First-principles data

Q: What does r²SCAN give for C substituting for N in Sr2RhAuN (space group P4/mmm) (1 in 6)?
A: The lattice parameter along the a axis is 5.388 Å, the cell parameter along the c axis is 3.800 Å, the mean dopant–neighbour distance over the 2 closest atoms is 1.869 Å and the relative variation of the volume per atom is 0.809 %.

Q: What does r²SCAN give for Li2MgIn intermetallic (space group Fm-3m)?
A: The lattice parameter along the a axis is 6.674 Å.

Q: What does r²SCAN give for Ca2NbN3 (space group Cmc21)?
A: The lattice parameter along the a axis is 11.35 Å, the b-axis length is 6.727 Å and the cell parameter along the c axis is 5.075 Å.

Q: What does r²SCAN give for Mo substituting for Hf in ScHfIrCu (space group F-43m) (1 in 8)?
A: The lattice parameter along the a axis is 6.449 Å, the mean dopant–neighbour distance over the 8 closest atoms is 2.753 Å and the relative variation of the volume per atom is -1.086 %.

Q: What does r²SCAN give for Mo substituting for Hf (next to 6 N) in HfNbCN (space group P3m1) (12.5% Mo)?
A: The lattice parameter along the a axis is 3.103 Å, the cell parameter along the c axis is 10.88 Å, the mean dopant–neighbour distance over the 6 closest atoms is 2.234 Å and the relative variation of the volume per atom is -0.960 %.

Q: What does GGA-PBEsol give for thallium copper nickel fluoride (Tl2CuNiF6) (space group P4/mmm) (remark: not the ground state; doubtful)?
A: The lattice parameter along the a axis is 4.069 Å and the cell parameter along the c axis is 8.143 Å.

Task: estimate the r²SCAN result for B substituting for Ge in stannite Cu2ZnGeS4 (space group I-42m) (1 in 4).
Answer: lattice parameter along the a axis 5.209 Å, cell parameter along the c axis 10.56 Å, mean dopant–neighbour distance over the 4 closest atoms 1.969 Å and relative variation of the volume per atom -3.296 %

Q: What does r²SCAN give for C substituting for N (next to 6 Ta) in Ta2MoN3 (space group P-6m2) (1 in 12)?
A: The lattice parameter along the a axis is 2.930 Å, the cell parameter along the c axis is 8.556 Å, the mean dopant–neighbour distance over the 6 closest atoms is 2.218 Å and the relative variation of the volume per atom is 0.345 %.

Task: estimate the r²SCAN result for Pt(Pd) in lanthanum palladium germanide (La2PdGe2) (space group C2/m) (1 in 6).
Answer: lattice parameter along the a axis 11.15 Å, b-axis length 4.422 Å, cell parameter along the c axis 11.35 Å, mean dopant–neighbour distance over the 3 closest atoms 2.595 Å and relative variation of the volume per atom -0.040 %

Q: What does r²SCAN give for Se(Te) (site 5 of 6) in Mg2Cd5STe6 (space group Cm) (1 in 12)?
A: The lattice parameter along the a axis is 32.35 Å, the b-axis length is 4.530 Å, the cell parameter along the c axis is 6.364 Å, the mean dopant–neighbour distance over the 4 closest atoms is 2.665 Å and the relative variation of the volume per atom is -1.503 %.

Q: What does r²SCAN give for B(C) in Hf2TlC MAX phase (1 in 8)?
A: The lattice parameter along the a axis is 3.338 Å, the cell parameter along the c axis is 14.79 Å, the mean dopant–neighbour distance over the 6 closest atoms is 2.303 Å and the relative variation of the volume per atom is 0.936 %.

Q: What does r²SCAN give for Mn2CoAl (space group F-43m)?
A: The lattice parameter along the a axis is 5.907 Å.
In experiments on Mn2CoAl (F-43m), a = 5.839 Å (inverse Heusler, arc-melted).

Task: estimate the GGA-PBEsol result for TlCdBr3 (space group Pnma).
Answer: lattice parameter along the a axis 9.333 Å, b-axis length 4.098 Å, cell parameter along the c axis 15.22 Å, ρ_calc 6.351 g cm⁻³, mean nearest-neighbor separation 2.839 Å and closest atom–atom distance 2.669 Å
In the lab, TlCdBr3 (Pnma) shows a = 9.379, b = 4.13, c = 15.419 Å (diffraction, on the paper's own axes).

Q: What does r²SCAN give for Ba substituting for La in La2Pt3Ga4Al (space group P-4m2) (1 in 8)?
A: The lattice parameter along the a axis is 4.323 Å, the cell parameter along the c axis is 10.66 Å, the mean dopant–neighbour distance over the 16 closest atoms is 3.427 Å and the relative variation of the volume per atom is 1.255 %.

Q: What does HSE give for Si(B) in Ca2BN2F (space group Pnma) (1 in 8)?
A: The lattice parameter along the a axis is 9.208 Å, the b-axis length is 3.669 Å, the cell parameter along the c axis is 10.12 Å, the mean dopant–neighbour distance over the 2 closest atoms is 1.619 Å and the relative variation of the volume per atom is 2.119 %.

Q: What does r²SCAN give for MnRu5Al4 intermetallic (space group P4/mmm)?
A: The lattice parameter along the a axis is 2.978 Å and the cell parameter along the c axis is 14.96 Å.

Task: estimate the r²SCAN result for calcium palladium copper germanide (Ca2PdCu4Ge3) (space group P-4m2).
Answer: lattice parameter along the a axis 4.110 Å and cell parameter along the c axis 10.16 Å

Task: estimate the r2SCAN+D3(BJ) result for Hf2Ti2S5Se3 (space group Pm).
Answer: lattice parameter along the a axis 6.181 Å, b-axis length 3.571 Å and cell parameter along the c axis 11.87 Å

Task: estimate the r²SCAN result for Mg(Ga) (next to 1 As and 3 P) in In4Ga2P3As3 (space group Pm) (1 in 4).
Answer: lattice parameter along the a axis 7.166 Å, b-axis length 4.153 Å, cell parameter along the c axis 10.26 Å, mean dopant–neighbour distance over the 4 closest atoms 2.538 Å and relative variation of the volume per atom 1.043 %

Q: What does GGA-PBEsol give for Ru2NiCu (space group P2/m)?
A: The lattice parameter along the a axis is 4.466 Å, the b-axis length is 2.595 Å and the cell parameter along the c axis is 4.509 Å.

Task: estimate the GGA-PBEsol result for Ti4Co3 intermetallic (space group R-3).
Answer: lattice parameter along the a axis 11.13 Å and cell parameter along the c axis 5.100 Å

Q: What does r²SCAN give for Ni(Co) in manganese rhodium cobalt silicide (MnRhCoSi) (space group F-43m) (1 in 8)?
A: The lattice parameter along the a axis is 5.804 Å, the mean dopant–neighbour distance over the 8 closest atoms is 2.538 Å and the relative variation of the volume per atom is 0.454 %.

Task: estimate the r²SCAN result for Ga(Cd) in magnesium cadmium mercury telluride (MgCdHg2Te4) (space group P-42m) (1 in 4).
Answer: lattice parameter along the a axis 6.556 Å, cell parameter along the c axis 6.527 Å, mean dopant–neighbour distance over the 4 closest atoms 2.708 Å and relative variation of the volume per atom 0.187 %

Q: What does r²SCAN give for S(P) (site 4 of 5) in In4Al4P5Sb3 (space group Pm) (1 in 10)?
A: The lattice parameter along the a axis is 8.542 Å, the b-axis length is 4.178 Å, the cell parameter along the c axis is 12.37 Å, the mean dopant–neighbour distance over the 4 closest atoms is 2.579 Å and the relative variation of the volume per atom is 0.047 %.

Q: What does r²SCAN give for gallium aluminum nitride (Ga2AlN3) (space group P-4m2)?
A: The lattice parameter along the a axis is 3.153 Å and the cell parameter along the c axis is 13.34 Å.

Task: estimate the r²SCAN result for La(Ba) in barium platinum arsenide (Ba2Pt8As) (space group Cm) (1 in 6).
Answer: lattice parameter along the a axis 5.584 Å, b-axis length 18.18 Å, cell parameter along the c axis 4.273 Å, mean dopant–neighbour distance over the 17 closest atoms 3.363 Å and relative variation of the volume per atom -0.566 %

Task: estimate the r²SCAN result for Nb(Ta) in lanthanum tantalum iridium silicide (La2TaIr3Si4) (space group P-4m2) (1 in 4).
Answer: lattice parameter along the a axis 4.181 Å, cell parameter along the c axis 10.47 Å, mean dopant–neighbour distance over the 4 closest atoms 2.582 Å and relative variation of the volume per atom 0.068 %

Task: estimate the GGA-PBEsol result for InGa3 intermetallic (space group P4mm).
Answer: lattice parameter along the a axis 4.141 Å and cell parameter along the c axis 4.624 Å

Q: What does r²SCAN give for Cu(Ti) in C15 TiCo2 (space group Fd-3m) (1 in 8)?
A: The lattice parameter along the a axis is 6.556 Å, the mean dopant–neighbour distance over the 16 closest atoms is 2.725 Å and the relative variation of the volume per atom is -1.018 %.

Q: What does r²SCAN give for In7P2As2Sb3 (space group I-4m2)?
A: The lattice parameter along the a axis is 4.419 Å and the cell parameter along the c axis is 43.62 Å.

Task: estimate the r²SCAN result for In substituting for Sn in SnGe9Si2 (space group P-4m2) (1 in 4).
Answer: lattice parameter along the a axis 4.019 Å, cell parameter along the c axis 17.24 Å, mean dopant–neighbour distance over the 4 closest atoms 2.597 Å and relative variation of the volume per atom -0.075 %

Task: estimate the r²SCAN result for Sr(Ba) (8-fold site) in Ba3SiO5 (space group I4/mcm) (1 in 12).
Answer: lattice parameter along the a axis 7.267 Å, cell parameter along the c axis 11.23 Å, mean dopant–neighbour distance over the 8 closest atoms 2.729 Å and relative variation of the volume per atom -1.256 %